DFT results

PBEsol predicts that MoWN2 (#156) has a lattice constant a of 2.833 Å and a lattice constant c of 11.40 Å. LDA gives a fluorine dopant on an oxygen site (site 6 of 8) in Ti3ZrO8 (#6) (6.25% F substitution) a lattice constant a of 6.076 Å, a lattice constant b of 3.789 Å, a lattice constant c of 8.978 Å, a mean distance from the doped site to its 2 nearest neighbours of 1.929 Å and a change in volume per atom of 0.842 %. Measurements on undoped HfO2 (monoclinic, P21/c) find a band gap of 5.8 eV. HSE06@PBE gives a phosphorus dopant on an oxygen site (3-fold site) in monoclinic HfO2 (#14) (substituted fraction x = 1/16) a computed widest gap near the Fermi level of 1.931 eV, a computed gap between filled and empty levels of 1.786 eV, a net spin moment of the cell of 1 μB and a largest spin moment on one atom of 0.262 μB. PBE predicts that a neutral zinc vacancy (site 1 of 2) in ZnMnO2 (#1) (32 atoms/cell) (remark: doubtful: the moment doesn't fit the electron count, so bands are partly filled on this k-mesh) has a net spin moment of the cell of 1.879 μB and a largest spin moment on one atom of 3.792 μB. revPBE predicts that a (001)-oriented surface of rock salt SnP (#225) (film thickness 22.4 Å) has a work function of 4.14 eV. r²SCAN+SOC predicts that TiZrHfN3 (#44) has a density of states within about 0.4 eV of the Fermi level of 0.382 states/eV per atom. LDA gives VTaO4 (#65) a density of states within about 0.4 eV of the Fermi level of 0.542 states/eV per atom, a spin polarisation near the Fermi level of 79.62 % and a largest spin moment on one atom of 1.603 μB. Measurements on MoSSe (P3m1) find an optical gap of 1.68 eV (film, 1 layer, photoluminescence). PBEsol predicts that 3R-MoSSe (#160) has a computed widest gap near the Fermi level of 0.619 eV and a computed gap between filled and empty levels of 0.619 eV. PBEsol gives a (11-20)-oriented surface of CdMgTe2 (#160) (film thickness 9.3 Å) an ionization potential of 5.63 eV. MACE-MPA-0+D3(BJ) (machine-learned potential) gives a 2D slab of H4CdZnO4 (#10) (1L) an energy of formation of -1.21 eV per atom. MACE-MPA-0 (machine-learned potential) gives Al3Cu2AgO6 (#12) an energy of formation of -2.16 eV per atom. PBE+D3(BJ) gives GeSSe (P3m1) a bulk modulus of 41 GPa. HSE06+D3(BJ) gives Zn3MgS3Se (#8) a computed band gap of 3.20 eV. r2SCAN gives a (010)-oriented surface of Ga2AlB3N6 (#8) (film thickness 8.6 Å) (remark: doubtful: the cells may differ in a second way, such as a distortion that only some of them made, so their differences needn't come from the stated change) an electron affinity of 2.96 eV. PBE predicts that Si substituting for P (site 2 of 2) in Al2PSb (Ima2) (1 in 8) has a substitution energy of 1.67 eV. Experimentally, PbS (Fm-3m) has a volume of 25.91 Å³/atom (150 K, diffraction). PBE gives galena (PbS) (#225) a volume of 26.9 Å³ per atom.